Calculated properties

Co6 Mg1 P4 (P-6m2, No. 187) | PET-OMAD-S (machine-learned potential) | atomic volume: 11 Å³/atom; vs observed: volume 11.62 Å³/atom (diffraction)
Hg2 S1 Se1 (P3m1, No. 156), (0001) biaxial strain, ε = +2.4% | LDA | lowest Γ-point phonon frequency excluding acoustic modes (imaginary reported as negative): 20.26 cm⁻¹
Ga2 In2 P3 Sb1 (Amm2, No. 38), under uniaxial strain of -1.6% in the [100] direction | MACE-MPA-0 (machine-learned potential) | atomic volume: 26 Å³/atom
Co2 Ir1 Rh1 (P3m1, No. 156) | SevenNet-l3i5 (machine-learned potential) (remark: without LO-TO splitting) | highest optical phonon frequency at Γ: 296 cm⁻¹
As5 In6 P1 (P3m1, No. 156) | PBEsol | atomic volume: 28 Å³/atom
Li2 Nb1 O6 Ta1 (R-3, No. 148), under uniaxial strain of +1.6% in the [1-100] direction | PBE | lattice constant a: 5.271 Å | unit cell dimension c: 13.78 Å | theoretical density: 5.817 g/cm3 | mean nearest-neighbour distance: 2.000 Å | shortest Ta–neighbor distance in the first coordination shell: 1.997 Å | longest Ta bond length in the first coordination shell: 2.004 Å
Ni4SiGe3 (Cm) | MACE-MPA-0 (machine-learned potential) | formation energy per atom: -0.3 eV atom⁻¹
Ag1 Co2 Ni1 (P4mm, No. 99) | WC (remark: doubtful: it includes the strain energy of another functional's geometry) | formation energy per atom: 0.2 eV atom⁻¹
Ge5 Si1 (P3m1, No. 156), under 1 GPa pressure | PBEsol | ΔV/V: -1.305 %
HfSn3O6 (P4/mmm), at 6 GPa | PBEsol | atomic volume: 13 Å³/atom
Ga1 I3 O9 (P6_3, No. 173), (0001) biaxial strain, ε = +2.4% | CHGNet 0.3.0 (machine-learned potential) | E_strained − E_unstrained: 2.517 meV atom⁻¹ | ⟨σ_∥⟩ (tension positive): 1.053 GPa
C6 Cs2 Ir1 Li1 N6 (Fm-3m, No. 225), (001) biaxial strain, ε = +3.6% | mBJ (remark: doubtful) | hole effective mass (harmonic mean over directions): 2.551 m₀
In2Ga3NAs4 (R3m) | PBEsol | atomic volume: 22 Å³/atom
w-boron nitride (P6_3mc, No. 186), under uniaxial strain of +3% in the [0001] direction | GW (G0W0@PBE) | calculated minimum direct energy gap: 9.626 eV; vs observed: BN (hexagonal (layered), P63/mmc): smallest direct gap 6.42 eV (film, 300 K, photocurrent excitation spectroscopy)
water (P4_2nm, No. 102) | MACE-MPA-0+D3(BJ) (machine-learned potential) | ΔE relative to C2221: 26.03 meV atom⁻¹
Hf2 N5 Ti2 V1 (I4/mmm, No. 139), (001) biaxial strain, ε = +1% | PBE | electronic density of states near the Fermi level (within about 0.2 eV): 0.497 states/eV per atom
alpha-cristobalite silica (P4_12_12, No. 92), under uniaxial strain of -2% in the [001] direction | PBEsol | atomic volume: 15 Å³/atom; vs observed: unstrained SiO2 (P41212): volume 14.27 Å³/atom (diffraction)
alpha-alumina | PBEsol (remark: doubtful) | hole effective mass (harmonic mean over directions): 1.186 m₀
Pt1 Se1 Te1 Zn1 (P4/mmm, No. 123) | LDA | electronic density of states near the Fermi level (within about 0.2 eV): 0.355 states/eV per atom | average Fermi velocity: 9.436 10⁵ m/s
anatase titanium dioxide | PBE | formation energy per atom: -3.0 eV atom⁻¹; vs observed: formation enthalpy -939.7 kJ/mol (anatase, 298 K)
Nb1 Ti1 (Pm-3m, No. 221) | PBE | electronic density of states near the Fermi level (within about 0.2 eV): 1.955 states/eV per atom | average Fermi velocity: 3.924 10⁵ m/s
Bi2 Cl1 La1 O4 (P4/mmm, No. 123), +1.5% shear deformation between [110] and [001] | PET-OMat-S (machine-learned potential) (remark: without LO-TO splitting) | highest optical phonon frequency at Γ: 520 cm⁻¹
3C-SiC (F-43m) | optB88-vdW (remark: doubtful: it includes the strain energy of another functional's geometry) | ΔE relative to R3m: -1.07 meV atom⁻¹
Cd2 Ge1 O4 Zn1 (Amm2, No. 38), under 6 GPa pressure | HSE06@PBE | calculated minimum direct energy gap: 3.617 eV
1T-HfS2 (P-3m1), +3% biaxial strain in the (0001) plane, other dimensions held | PBE | hole effective mass (harmonic mean over directions): 0.746 m₀
Ge1 Ni1 Pt3 Si3 (Pm, No. 6), under uniaxial strain of -2% in the [100] direction | PBEsol | longest Ge bond length in the first coordination shell: 2.766 Å | average strain perpendicular to the loading direction: 0.683 %
titanium arsenide (F-43m, No. 216) | PBEsol | formation energy per atom: -0.2 eV atom⁻¹; vs observed: TiAs (P63/mmc): formation enthalpy -149.7 kJ/mol, or -0.7758 eV/atom
sellaite (magnesium fluoride), biaxially strained by -3.6% in the (001) plane, cell otherwise fixed | PBEsol (remark: doubtful) | E_strained − E_unstrained: 21.78 meV atom⁻¹
indium monotelluride (C2/m, No. 12) | PBE+D3(BJ) | K_0: 31 GPa; vs observed: InTe (I4/mcm): bulk modulus 28.7 GPa (high-pressure diffraction)
O4 Ti1 V1 (Cmmm, No. 65), (010) biaxial strain, ε = -0.5% | PET-OMat-S (machine-learned potential) | E_strained − E_unstrained: 0.901 meV atom⁻¹ | ⟨σ_∥⟩ (tension positive): -2.787 GPa
thallium bismuth selenide (R-3m, No. 166) | r²SCAN | hole effective mass (harmonic mean over directions): 0.170 m₀ | temperature of fusion (T_fus): 988.9 K; vs observed: melting point 720 °C
Li2 O6 Ti1 W1 (R3, No. 146) | PBE | lattice constant a: 5.110 Å | unit cell dimension c: 13.71 Å | theoretical density: 5.486 g/cm3 | mean nearest-neighbour distance: 1.890 Å | shortest Li–neighbor distance in the first coordination shell: 2.053 Å | longest Li bond length in the first coordination shell: 2.271 Å